DFT results

Compound & Space group & Functional & Volume per atom [A^3/atom] & experiment \\
\hline
L12 ScIn₃ & - & DFT (r2SCAN) & 23 & volume = 22.18 Å³/atom (diffraction) \\
NaCuHfSe₃ & Pnma, orthorhombic & DFT (r2SCAN) & 22 & volume = 22.00 Å³/atom (diffraction) \\
CaPtF6 & R-3 & r2SCAN+rVV10 & 14 & volume = 14.64 Å³/atom (diffraction) \\
Zn2SiTe4 & I-42m & hybrid DFT (HSE06) & 31 & - \\
L12 Pt₃Sn & Pm3̄m, cubic & MS2 & 16 & volume = 16.00 Å³/atom (diffraction) \\
CuSbS₃ & R3̄, rhombohedral & HSE06+D3 & 20 & - \\
C15 LaRh2 & Fd-3m & DFT (r2SCAN) & 19 & volume = 18.63 Å³/atom (diffraction) \\
Ca₂VWO₆ & P2₁/c, monoclinic & DFT (r2SCAN) & 12 & - \\
HfCu4Cd & F-43m & DFT (r2SCAN) & 14 & - \\
MgGaAlSe₄ & I4̄, tetragonal & r2SCAN+rVV10 & 25 & - \\
Ca₅Sn₂As₆ & Pbam, orthorhombic & r2SCAN+rVV10 & 25 & - \\
K₂NaInSb₂ & Cmce, orthorhombic & r2SCAN+rVV10 & 33 & - \\
TaCo3Ga2 & P-3m1 & r2SCAN+rVV10 & 12 & - \\
LaTiSbO₆ & P312, trigonal & hybrid DFT (HSE06) & 14 & - \\
Ti2ZnN & Cmcm & r2SCAN+rVV10 & 12 & - \\
Al₅C₃N & P6₃/mmc, hexagonal & DFT (r2SCAN) & 11 & Al5C3N (P63mc): volume = 11.22 Å³/atom (diffraction) \\